Computed values

| crystal | space group | case | method | remark | net magnetization [μB/atom] | experiment |
|---|---|---|---|---|---|---|
| Ni$_{4}$TiSnO$_{8}$ | F$\bar{4}$3m, no. 216 | - | LDA | not the ground state | 0.6 | - |
| AgInV$_{2}$O$_{6}$ | P4/mmm, no. 123 | pressurized to 16 GPa | PBE | - | 0.0 | - |
| CoPtAl$_{2}$ | P4/mmm, no. 123 | biaxial ε$_{∥}$ = +2%, (001) plane | RPBE | - | 0.2 | - |
| MnCl$_{2}$ | - | two-dimensional (2D) nanosheet, using the MgCl$_{2}$ cell parameters | WC | - | 1.7 | - |
| Fe2PI | R-3m | - | PBEsol | - | 0.5 | - |
| CoAg | P$\bar{6}$m2, no. 187 | - | PBEsol | - | 0.9 | - |
| LuFe$_{2}$O$_{4}$ | C2/m, no. 12 | ε$_{biax}$ = +2% in the (001) plane, all other strains zero | PW91 | - | 0.0 | unstrained LuFe2O4 (charge-ordered layered rhombohedral-derived, R-3m): saturation moment per atom 0.4143 μB (magnetisation) |
| Cs2Mn3HfF12 | R-3m | - | r2SCAN | - | 0.3 | - |
| MnCO3 | R-3c | fixed ZnCO3 cell | SCAN | - | 1.0 | - |
| Ag$_{4}$V$_{2}$O$_{7}$ | P$\bar{3}$m1, no. 164 | - | PBE+U | - | 0.0 | - |
| Ag2VO2F | P-1 | - | r2SCAN | - | 0.0 | - |
| Ba$_{2}$CuS$_{3}$ | P$\bar{6}$, no. 174 | - | PBEsol | - | 0.2 | - |
| MnHgTe$_{2}$ | R3m, no. 160 | - | PBEsol | not the ground state | 1.2 | - |
| MnO | R$\bar{3}$m, no. 166 | - | PBEsol+U | - | 0.0 | - |
| L10 NiFe | - | biaxial ε$_{∥}$ = -1.5%, (001) plane | PBEsol | - | 1.5 | unstrained Fe0.5Ni0.5 (alloy, Fm-3m): saturation moment per atom 1.69 μB (experimental value quoted from Swartzendruber et al.) |
| Pd$_{3}$Fe | C2/m, no. 12 | - | PBE | - | 1.0 | Pd3Fe (Pm-3m): saturation moment per atom 1.147 μB (experimental moment per unit cell) |
| FeCo6Pt | P4/mmm | - | SCAN | - | 1.8 | - |
| cubic Co$_{3}$O$_{4}$ | - | pressurized to 1.5 GPa | PBEsol | - | 0.0 | - |
| Fe$_{3}$TeO$_{6}$ | R$\bar{3}$, no. 148 | using the Mn$_{3}$TeO$_{6}$ cell parameters | PBEsol | doubtful: the cells may be in different spin or electronic states, so their differences needn't come from the stated change | 1.3 | - |
| ScFeAl$_{2}$O$_{6}$ | P$\bar{3}$m1, no. 164 | - | PBEsol | not the ground state | 0.5 | - |
| VTiSSe$_{3}$ | P3m1, no. 156 | - | rev-vdW-DF2 | - | 0.2 | - |
| MgCoO$_{2}$ | R$\bar{3}$m, no. 166 | - | PBE | - | 0.8 | - |
| NbMnN | I$\bar{4}$m2, no. 119 | using the VMnN cell parameters | r2SCAN | - | 0.6 | - |
| HfNiGe | F$\bar{4}$3m, no. 216 | using the HfNiSn cell parameters | WC | - | 0.0 | - |